HSE06 run on LiBa2AgAs2 [P-6m2, hexagonal] finished: computed smallest direct band-gap energy Eg,dir = 1.15 eV
r2SCAN run on MnFe2P [Fm-3m] finished: magnetic moment = 0.0 μB per atom
HSE06 run on Rb2ZnCl4 [Pnma, orthorhombic] finished: computed smallest direct band-gap energy Eg,dir = 5.98 eV
r2SCAN run on Na2HgS2 [Ibam] finished: ρ = 4.28 g cm⁻³, formation energy ΔEcp relative to the most competing phases = 89 meV per atom, cohesive energy (E_coh) = 2.55 eV atom⁻¹
r2SCAN+rVV10 run on TlF [Fm-3m, cubic] finished: volume per atom = 21 A^3/atom; vs experimental value: TlF (Pma2): volume = 21.63 Å³/atom (diffraction)
r2SCAN run on BiCuSn4Te6 [P63] finished: ρ = 6.06 g cm⁻³, formation energy ΔEcp relative to the most competing phases = 72 meV per atom, cohesive energy (E_coh) = 2.91 eV atom⁻¹
r2SCAN+rVV10 run on Rb2AuScI6 [Fm-3m, cubic] finished: magnetic moment = 0.0 μB per atom
vdW-DF3-opt2 run on GeAsTe [R-3m, rhombohedral] finished: volume per atom = 27 A^3/atom
r2SCAN run on RuIr3B [P3m1, trigonal] finished: formation energy ΔEcp relative to the most competing phases = 62 meV per atom, DOS at the Fermi level = 0.65 per eV per atom
r2SCAN run on thortveitite (Sc2Si2O7) [C2/m, monoclinic] finished: ρ = 3.39 g cm⁻³, formation energy ΔEcp relative to the most competing phases = -31 meV per atom, cohesive energy (E_coh) = 6.83 eV atom⁻¹; vs experimental value: density = 3.39 g/cm³
PBEsol, quasi-harmonic to first order run on BaRu4Sb12 [Im-3] finished: direction-averaged linear CTE at 300 K from PBEsol = 8.8 ppm/°C, average linear thermal expansion coefficient from 300 to 1000 K calculated with PBEsol = 9.3 ppm/°C, average Grüneisen parameter at 300 K (PBEsol) = 1.57, PBEsol temperature derivative of pressure at constant volume at 300 K = 2.67 MPa/K
r2SCAN, of the electrons alone, at long wavelengths run on Na2ZrCl6 [P21/c, monoclinic] finished: n = 1.704, n_max − n_min = 0.011
the Bethe-Salpeter equation (on r2SCAN's bands) run on alpha-SnWO4, gap: G0W0 finished: lowest singlet exciton binding energy from the Bethe–Salpeter equation = 0.343 eV, splitting between the lowest singlet and the first non-dark singlet = 93 meV, ΔEST = 31.0 meV
r2SCAN run on LaIr2B2C [I4/mmm] finished: resistivity ρ at 300 K = 16 μΩ-cm
r2SCAN+rVV10 run on InSb2S4I [C2/m, monoclinic] finished: volume per atom = 26 A^3/atom
HSE06 run on NaTl2VO4 [Imm2] finished: computed energy gap = 3.6 eV
HSE06 run on KF·2H2O [Pmc21] finished: computed energy gap = 7.3 eV
DD-r2SCANH with spin-orbit coupling run on CaSnSe2 [R-3m] finished: DD-r²SCANH Eg(min. direct) − Eg(fundamental) = 0.00 eV
r2SCAN+rVV10 run on α-MoO3·H2O finished: magnetic moment = 0.0 μB per atom
phonons alone in r2SCAN, at 300 K run on Li3WAl4 [Im-3m, cubic] finished: electron mean free path λ at 300 K (r2SCAN) = 5.4 nm
r2SCAN run on ScCo2B2C [I4/mmm, tetragonal] finished: ρ = 5.46 g cm⁻³, formation energy ΔEcp relative to the most competing phases = 52 meV per atom, cohesive energy (E_coh) = 6.00 eV atom⁻¹, DOS at the Fermi level = 0.34 per eV per atom
PBEsol run on Zr2AsTe2 [R-3m, rhombohedral] finished: ρ(300 K) for 8 nm × 8 nm wire = 50.5 μΩ-cm
r2SCAN run on KCa(CO3)F [P-6m2] finished: high-frequency dielectric constant ε∞ (r2SCAN) = 2.33
r2SCAN+rVV10 run on RbRh2Sb2 [I4/mmm, tetragonal] finished: volume per atom = 26 A^3/atom